GGA-PBE predicts that rock-salt LaS (Fm-3m) (remark: the same as without the splitting, since it is a metal in PBE) has a frequency of the highest optical mode at Γ with LO–TO splitting of 252 cm-1.

r²SCAN predicts that gahnite (Al2ZnO4) (on the r2SCAN+rVV10 structure) has an electronic part of the relative permittivity (ε_el) of 3.22.

rev-vdW-DF2 gives tetragonal Ti2Na2Sb2O (I4/mmm) a Ti spin moment of 0.00 μ_B.

RPBE predicts that monoclinic EuK2GeSe5 (P21/c) (remark: it relaxed far from the starting structure) has a formation energy per atom of -0.98 eV atom⁻¹.

vdW-DF3-opt2 predicts that tetragonal Cr5B3 (I4/mcm) has a magnetic moment of 0.00 μ_B/atom.

HSE predicts that ZrAu2 (I4/mmm) has a formation energy per atom of -0.62 eV atom⁻¹.

vdW-DF-cx gives cubic NH4Cl (P-43m) a unit-cell edge length a of 3.808 angstrom.

GGA-PBEsol gives tetragonal VGdO4 (I41/amd) a volume of 13.5 A^3/atom. In experiments on it, the volume is 13.63 Å³/atom (diffraction).

BLYP predicts that B27 FeB has a Fe spin moment of 1.25 μ_B. Experiment gives it an ordered moment of 1.1 μB (for Fe, 4 K, magnetisation).

vdW-DF-cx predicts that monoclinic WCl4 (C2/m) has a W spin moment of 0.00 μ_B.

r2SCANh predicts that Cr2GeC MAX phase (P63/mmc) has a unit-cell edge length a of 3.029 angstrom and a c lattice constant of 12.291 angstrom. Experimentally, it has a = 2.95 Å (powder, X-ray diffraction).

MS2 gives alpha-MnAs (P63/mmc) a unit-cell edge length a of 3.685 angstrom and a c lattice constant of 5.476 angstrom. As measured, it has a = 3.724, c = 5.706 Å (α, NiAs type).